Compound & Symmetry & Case & measured & Theory & Result \\
\hline
CsCu(OH)$_{3}$ & Cmcm & - & - & r2SCAN & net magnetic moment 0.0 μB per atom \\
BaY2PtO5 & P4/mbm & - & - & r2SCAN & density 7.78 g/cm³; energy above competing phases 8 meV/atom; cohesive energy 6.31 eV/atom \\
Ba$_{2}$MgCl$_{6}$ & Fm$\bar{3}$m & - & - & r²SCAN0 & net magnetic moment 0.0 μB per atom \\
YAsOSe2 & P2/c & - & - & r2SCAN & energy above competing phases 6 meV/atom \\
ZrIrP & P$\bar{6}$m2 & - & - & r2SCAN & net magnetic moment 0.0 μB per atom \\
KMnF5 & P4/mmm & - & - & r2SCAN & volume 16 Å³ per atom \\
Li$_{2}$Mg$_{5}$Ni$_{3}$O$_{10}$ & P1 & - & - & r2SCAN & bulk modulus 161 GPa \\
NaBiTi$_{2}$O$_{6}$ & Cmc2$_{1}$ & - & Bi0.5Na0.5TiO3 (rhombohedral perovskite, R3c): band gap 3.07 eV (powder, UV-vis absorption) & HSE06 & computed least direct gap 4.08 eV \\
Pb2Ni3O8 & C2/m & - & - & r²SCAN+U & net magnetic moment 0.0 μB per atom \\
ordered Rb$_{0.5}$Na$_{0.5}$GdO$_{2}$ & Cmcm & - & - & PBE & formation energy -2.5 eV per atom \\
AlHfTaO6 & P-31c & - & - & PBE & density 7.96 g/cm³; energy above competing phases 67 meV/atom; cohesive energy 7.12 eV/atom \\
RbSb$_{2}$Se$_{4}$ & P$\bar{1}$ & - & - & HSE06 & computed least direct gap 2.00 eV \\
KRh$_{2}$Ge$_{2}$ & I4/mmm & - & - & r2SCAN & shear modulus 33 GPa; Young's modulus 78 GPa \\
LiSr$_{2}$RuO$_{6}$ & I4/m & - & - & PBE & net magnetic moment 0.1 μB per atom \\
NaInSn$_{2}$ & P2$_{1}$2$_{1}$2$_{1}$ & - & - & r2SCAN & density 5.19 g/cm³; energy above competing phases 3 meV/atom; cohesive energy 2.70 eV/atom \\
La$_{2}$ReO$_{5}$ & I4/m & - & - & PBE & density 7.39 g/cm³; energy above competing phases -48 meV/atom; cohesive energy 6.81 eV/atom \\
Li$_{3}$VO$_{4}$ & P$\bar{4}$3m & - & - & r2SCAN & density 2.70 g/cm³; cohesive energy 5.12 eV/atom \\
TlFe$_{3}$Te$_{3}$ & P2$_{1}$/m & - & - & r2SCAN & formation energy -0.1 eV per atom \\
CsMgSb & P213 & - & - & HSE06 & computed band gap 1.5 eV \\
CaBeSi & I4$_{1}$md & - & - & r2SCAN & formation energy -0.3 eV per atom \\
SbBO$_{3}$ & P2$_{1}$/c & non-spin-polarized & - & r2SCAN & volume 15 Å³ per atom \\
W4ReAlC6 & R-3m, #166 & no spin & - & r2SCAN & volume 10 Å³ per atom \\
Li$_{2}$Mn$_{3}$CuP$_{3}$ & Imm2 & - & - & r2SCAN & volume 16 Å³ per atom \\
Li3In2 & R-3m & - & - & PBE & net magnetic moment 0.0 μB per atom \\